Computed values

When BaSrHf2O6 [P4/mmm] (+2.4% uniaxial strain along [110]) is calculated with DFT-PBEsol, the average electron effective mass is 0.47 m₀.

We ran rev-vdW-DF2 on Li5PS4Cl2 [Amm2] (+1.5% uniaxial strain along [010]) and found that its average electron effective mass is 1.28 m₀.

When cubic barium stannate (-1.5% strain along the [001] axis, no transverse cell relaxation) is calculated with PBE+SOC, the average electron effective mass is 0.14 m₀. When BaSnO3 (cubic perovskite, Pm-3m) is measured, the electron mass is 0.19 m_e (doped, film, 300 K, FTIR free carrier absorption with Hall carrier concentration).

When tetragonal In2ScAlN4 [I-4] is calculated with DFT-PBEsol, the average electron effective mass is 0.32 m₀.

We ran DFT-r2SCAN on orthorhombic Pb3HfTi2S9 [Cmmm] (remark: doubtful: the gap is so narrow that the bands may be inverted) and found that its average electron effective mass is 0.34 m₀.

We ran DFT-PBEsol on rhombohedral sodium thioantimonite [R3c] (under 2 GPa pressure) and found that its average electron effective mass is 1.34 m₀.

We ran PBE+D3(BJ) on 2H-WSSe [P63mc] (+2% biaxial strain in the (0001) plane, other dimensions held) and found that its average electron effective mass is 0.55 m₀.

When K2SnBr3I3 [Fmm2] is calculated with DFT-PBE, the average electron effective mass is 0.27 m₀.

When tetragonal bismuth oxybromide [P4/nmm] (under uniaxial strain of -0.75% in the [100] direction) is calculated with r2SCAN+D4, the average electron effective mass is 0.36 m₀.

When GaAlSb2 [Cm] is calculated with DFT-PBE, the average electron effective mass is 0.05 m₀.

We ran PBE+D3(BJ) on bayerite H3AlO3 [P2_1/c] (-1% (100) biaxial strain) and found that its average electron effective mass is 0.43 m₀.

We ran DFT-PBE on trigonal SnSiC2 [P3m1] and found that its average electron effective mass is 0.34 m₀.